Simulation summary

compound & space group & system & method & remark & ω$_{max}$(Γ) [cm⁻¹] & experiment \\
\hline
Pb$_{4}$Se$_{2}$SnTe$_{3}$ & R3m, no. 160 & - & PET-OMat-S (machine-learned potential) & without LO-TO splitting & 141 & - \\
B2 NiMn & Pm-3m & - & MACE-MPA-0 (machine-learned potential) & without LO-TO splitting & 222 & - \\
Pb$_{5}$S$_{5}$SeSn & P3m1, no. 156 & +2.4% biaxial strain in the (0001) plane & DFT (PBEsol) & without LO-TO splitting & 223 & - \\
ZnMoO$_{4}$ (zinc molybdenum oxide) & I4$_{1}$/a, no. 88 & at 4 GPa & hybrid DFT (HSE06) & without LO-TO splitting & 915 & ZnMoO4 (P2/c) at ambient pressure: highest zone-centre phonon = 878 cm⁻¹ (powder, FT-Raman) \\
BeCdZn$_{2}$Se$_{4}$ (beryllium cadmium zinc selenide) & R3m, no. 160 & - & DFT (PBEsol) & without LO-TO splitting & 523 & - \\
FSeY & P4/nmm, no. 129 & - & DFT (LDA) & without LO-TO splitting & 322 & - \\
Sr-Ir compound Sr$_{2}$Ir & Fm$\bar{3}$m, no. 225 & - & DFT (PBEsol) & without LO-TO splitting & 135 & - \\
KCuS (potassium copper sulfide) & Cmcm, no. 63 & - & DFT (r2SCAN) & without LO-TO splitting & 420 & - \\
F$_{3}$PS & Pmn2$_{1}$, no. 31 & - & PET-MAD-S 1.6+D3(BJ) (machine-learned potential) & without LO-TO splitting & 944 & - \\
L12 Fe$_{3}$Ge & - & +1.6% biaxial strain in the (001) plane & SevenNet-l3i5 (machine-learned potential) & without LO-TO splitting & 201 & - \\
A15 SiV$_{3}$ & - & +1.6% uniaxial strain along [111], other dimensions held & hybrid DFT (HSE06) & without LO-TO splitting & 343 & - \\
BaMnP & P4/nmm & - & DFT (PBEsol) & without LO-TO splitting & 390 & - \\
2H-Se$_{2}$W & - & +2.25% biaxial strain in the (0001) plane & r²SCAN+D3(BJ) & without LO-TO splitting & 304 & unstrained Se2W (P63/mmc): highest zone-centre phonon = 310 cm⁻¹ (resonant Raman scattering) \\
HgNa$_{2}$Se$_{4}$Si & I$\bar{4}$2m, no. 121 & - & DFT (r2SCAN) & without LO-TO splitting & 400 & - \\
La-Pd-Cu compound La$_{2}$PdCu & P4/mmm, no. 123 & - & DFT (r2SCAN) & without LO-TO splitting & 115 & - \\
S$_{3}$Se$_{2}$TeZn$_{6}$ & R3m, no. 160 & - & DFT (r2SCAN) & without LO-TO splitting & 335 & - \\
ordered GaP$_{0.5}$Sb$_{0.5}$ & R3m, no. 160 & +2.4% biaxial strain in the (0001) plane, other dimensions held & DFT (r2SCAN) & without LO-TO splitting & 344 & - \\
ordered Si$_{0.5}$Sn$_{0.5}$ & P6$_{3}$mc, no. 186 & +2% biaxial strain in the (0001) plane & GFN1-xTB (tight binding) & without LO-TO splitting & 353 & - \\
W-Ru compound WRu$_{3}$ & Pm$\bar{3}$m, no. 221 & - & CHGNet 0.3.0 (machine-learned potential) & without LO-TO splitting & 96 & - \\
NaCuC$_{2}$ (sodium copper carbide) & P4/mmm, no. 123 & +1% biaxial strain in the (110) plane & DFT (r2SCAN) & without LO-TO splitting & 1971 & - \\
Au2ZnSiTe4 & I-42m & - & PET-OMAD-S (machine-learned potential) & without LO-TO splitting & 318 & - \\
Ni$_{6}$TaSb (nickel tantalum antimonide) & Cmmm, no. 65 & - & DFT (r2SCAN) & without LO-TO splitting & 270 & - \\
AcZn$_{2}$VN$_{4}$ (actinium zinc vanadium nitride) & I$\bar{4}$2m, no. 121 & +2% uniaxial strain along [001], other dimensions held & DFT (r2SCAN) & without LO-TO splitting & 784 & - \\
Ga & R$\bar{3}$m, no. 166 & at 2 GPa & hybrid DFT (HSE06) & without LO-TO splitting & 297 & Ga (Cmce) at ambient pressure: highest zone-centre phonon = 246 cm⁻¹ (Raman scattering) \\